Simulation summary

MACE-MPA-0 (machine-learned potential) gives CsGeBiI6 (space group P-31c) a bulk elastic modulus of 9 GPa. MGGAC gives HgS (mercury(II) sulfide) (space group P3m1) a calculated band gap of 0.48 eV. When HgS (trigonal) is measured, the band gap is 2.0 eV (approximate value). vdW-DF-C09 predicts that stannite-type CuMn2InSe4 (-0.5% strain applied along the [110] axis) has a calculated smallest direct gap of 0.929 eV. r2SCAN predicts that L10 NiPt (space group P4/mmm) (+1.2% biaxial strain in the (100) plane) has a volume per atom of 13.3 Å³/atom. PBEsol predicts that KAg3ZrSe2S2 (space group Cmm2) has an electron effective mass m* of 0.27 m_0. PBEsol gives PdCuSn4 (space group P4/mmm) a volume per atom of 22.0 Å³/atom. LAK gives Ba2Au3 (space group R-3m) a D(E) averaged from about 0.2 eV below to about 0.2 eV above EF of 0.536 states/eV per atom. r2SCAN+D3(BJ) predicts that NbPtS2Se2 (space group Pm) (pressure: 2 GPa) has a D(E) averaged from about 0.2 eV below to about 0.2 eV above EF of 0.476 states/eV per atom. r2SCAN gives Pd5Ni7 (space group Cmmm) a mass per unit volume of 10.32 g/cm^3, an average nearest-neighbour interatomic distance of 2.520 Å, a lattice parameter along the a axis of 5.262 Å, a b of 15.81 Å, a cell parameter along the c axis of 3.646 Å and a mean distance between the palladium site and the 12 closest atoms of 2.650 Å. PBEsol gives BaHOI (space group P6_3mc) a formation energy of -1.98 eV per atom. MACE-MPA-0 (machine-learned potential) predicts that Sc3Sb2Te (space group P6_3/mmc) has a C44 of 56.04 GPa, a Poisson's ratio (Voigt–Reuss–Hill average) of 0.237, a longitudinal wave speed cL in a polycrystal of 4.609 km s⁻¹, a shear sound speed (polycrystalline) of 2.706 km s⁻¹ and a ΘD (elastic) of 302.8 K. HSE06 gives Sc3Hf2TaIr6 (space group Cmmm) a formation energy of -1.04 eV per atom. PET-OMat-S (machine-learned potential) predicts that V5W4 (space group P-3m1) has a lowest ω_opt(Γ) (< 0 if imaginary) of 102.1 cm⁻¹. PET-OMAD-S (machine-learned potential) predicts that TiNb2Mo4 (space group R3m) has a formation energy of 0.28 eV per atom. PET-MAD-S 1.6 (machine-learned potential) predicts that TiB (space group Pnma) has a volume per atom of 10.6 Å³/atom. Experiment gives it a volume of 10.67 Å³/atom (diffraction). HSEsol predicts that EuCu (space group P6_3/mmc) has a D(E) averaged from about 0.2 eV below to about 0.2 eV above EF of 0.509 states/eV per atom, a spin polarisation of the electronic states near the Fermi level of 27.91 % and a largest local spin magnetic moment μ_spin of 7.002 μ_B.